Sr2CuO2Br2 (I4/mmm): theory against experiment

Lattice constant c: calculated: HSE06+D3 16.61 Å; PBE0 18.9 Å; r²SCAN0 17.9 Å; r²SCANh 17.98 Å; revPBE+D3 16.88 Å; r²SCAN+rVV10 17.25 Å; r²SCAN 18.02 Å; HSE06 18.92 Å; LDA 16.76 Å; GGA-PBEsol 17.56 Å; PBE+D3 17.16 Å; r²SCAN+U+rVV10 17.12 Å; GGA-PBE 19.18 Å; r²SCAN+D3(BJ) 17.26 Å | experiment: 17.136 Å (diffraction)
Lattice constant a: calculated: r²SCAN+D4 3.971 Å; r²SCANh 3.971 Å; GGA-PBEsol 3.939 Å; r²SCAN+rVV10 3.97 Å; LDA 3.9 Å; HSE06+D3 3.959 Å; revPBE+D3 3.994 Å; r²SCAN+D3(BJ) 3.973 Å; PBE0 3.973 Å; PBE+D3(BJ) 3.992 Å; HSE06 3.974 Å; r²SCAN 3.974 Å; GGA-PBE 3.989 Å; HSEsol 3.938 Å | experiment: 3.991 Å (single crystal, single-crystal X-ray diffraction)
Volume: calculated: PBE0 21.31 Å³/atom; LDA 18.21 Å³/atom; PET-OMat-S (machine-learned potential) 21.4 Å³/atom; PBE+D4 19.72 Å³/atom; HSE06+D3 18.6 Å³/atom; r²SCANh 20.25 Å³/atom; r²SCAN+D3 19.46 Å³/atom; HSE06 21.34 Å³/atom; r²SCAN+U+rVV10 19.39 Å³/atom; GGA-PBEsol 19.46 Å³/atom; r²SCAN+rVV10 19.42 Å³/atom; r²SCAN 20.32 Å³/atom; GGA-PBE 21.87 Å³/atom; r²SCAN0 20.13 Å³/atom | experiment: 19.50 Å³/atom (diffraction)